| compound | symmetry | system | theory | remark | result | measured |
|---|---|---|---|---|---|---|
| PtPdZnGa intermetallic | No. 99 | - | vdW-DF2 | - | electronic density of states near the Fermi level (within about 0.2 eV) 0.399 states/eV per atom; mean carrier speed at the Fermi energy 6.238 10⁵ m/s | - |
| Ba4SbTe2Cl | I4/mmm | - | LDA | - | calculated minimum direct energy gap 0.558 eV | - |
| lithium ruthenium oxide Li$_2$RuO$_3$ | No. 15 | C2 ordered phase, 56% dissimilar pairs | r2SCAN | - | electronic density of states near the Fermi level (within about 0.4 eV) 0.240 states/eV per atom; spin polarization P close to the Fermi level -83.88 %; largest local magnetic moment (spin contribution) 1.459 Bohr magnetons; configurational energy (Immm ordering taken as zero) -3.291 meV per atom | - |
| NbHfPb2O6 | #225 | - | r2SCAN | - | ρ$_{calc}$ 9.444 g/cm³; avg. NN distance r$_{NN}$ 2.199 Å; length of lattice vector a 8.192 Å; average of the 6 shortest interatomic distances from the Nb site 2.016 Å | - |
| TmMn$_2$Sn$_2$ intermetallic | No. 139 | lattice parameters set to TmMn$_2$Ge$_2$ values | PBEsol | - | avg. NN distance r$_{NN}$ 2.524 Å; average of the 5 shortest interatomic distances from the Sn site 2.424 Å | - |
| copper iron sulfide Cu$_3$FeS$_4$ | No. 121 | - | TM | - | electronic density of states near the Fermi level (within about 0.2 eV) 0.470 states/eV per atom; spin polarization P close to the Fermi level 58.31 %; largest local magnetic moment (spin contribution) 2.756 Bohr magnetons | - |
| tin carbide SnC | No. 186 | [11$\bar{2}$0] axis strained uniaxially by -1.6% | TPSS | - | CBM effective mass 0.07 mₑ | - |
| CuAu$_2$In$_2$ intermetallic | No. 164 | - | PBEsol | - | average volume per atom 19.3 Å³/atom | - |
| PbBePSb | No. 9 | - | HSE06 | - | average volume per atom 24.4 Å³/atom | - |
| C10H4Br2N4S4 | P21/c | - | r²SCAN+D3(BJ) | - | length of lattice vector a 11.35 Å; length of lattice vector b 6.042 Å; unit-cell parameter c 11.04 Å; ρ$_{calc}$ 2.162 g/cm³; avg. NN distance r$_{NN}$ 1.349 Å; cell angle beta (conventional cell) 108.1 degrees | a = 11.234, b = 6.05, c = 11.38 Å (single crystal, 296 K, single-crystal X-ray diffraction, on the paper's own axes) |
| zirconium ruthenium silicide Zr$_3$Ru$_2$Si$_4$ | No. 12 | - | PBEsol | - | enthalpy of formation -0.89 eV atom⁻¹ | - |
| GaIn$_4$PAs$_4$ | No. 44 | - | PBEsol | - | Debye temperature from elastic constants 261.8 K | - |
| RbFeCl3 | Pm-3m, No. 221 | -1.5% strain applied along the [001] axis | LDA+U | doubtful: the average over energy may be far from the value at the Fermi level itself, and can even change the other way | electronic density of states near the Fermi level (within about 0.4 eV) 0.820 states/eV per atom | - |
| SrMg2NiF8 | P2/m | - | HISS | - | largest local magnetic moment (spin contribution) 1.822 Bohr magnetons | - |
| Co2CrGaO6 | R3 | - | vdW-DF-C09 | - | largest local magnetic moment (spin contribution) 2.501 Bohr magnetons | - |
| Na2LiCoH6 | P-3m1 | - | r²SCANh | - | calculated bandgap energy 3.56 eV | - |
| calcium lead oxide CaPb$_2$O$_5$ | No. 15 | - | vdW-DF-cx | - | calculated bandgap energy 0.48 eV | - |
| silver cadmium aluminum telluride AgCdAlTe$_3$ | No. 8 | - | MS0 | doubtful | reciprocal of the direction-averaged inverse hole effective mass 0.623 mₑ | - |
| Ge$_9$Sn | No. 82 | biaxially strained by +0.8% in the (001) plane | optPBE-vdW | - | calculated bandgap energy 0.00 eV | Ge0.9Sn0.1 (alloy, Fd-3m): smallest direct gap = 0.53 eV (film, 59 nm, 82 K, photovoltage spectroscopy) |
| lead tin selenide Pb$_5$Sn$_2$Se$_7$ | No. 71 | Immm ordered phase, 29% dissimilar pairs | SOGGA11 | - | average volume per atom 27.6 Å³/atom | - |
| WMg6 | Fm-3m | - | EAM (force field) | - | average volume per atom 23.9 Å³/atom | - |
| C$_{16}$H$_2$Br$_2$F$_{10}$N$_4$ | No. 2 | at 6 gigapascals | vdW-DF2 | - | CBM effective mass 3.95 mₑ | - |
| TaRh intermetallic | No. 65 | - | PET-MAD-S 1.6 (machine-learned potential) | - | lowest optical-branch frequency at the BZ center (negative for an imaginary mode) -72.76 cm-1 | - |
| LaYFe2CSi2 | Cm | +2.4% uniaxial strain along [010] | WC | - | electronic density of states near the Fermi level (within about 0.2 eV) 0.482 states/eV per atom | - |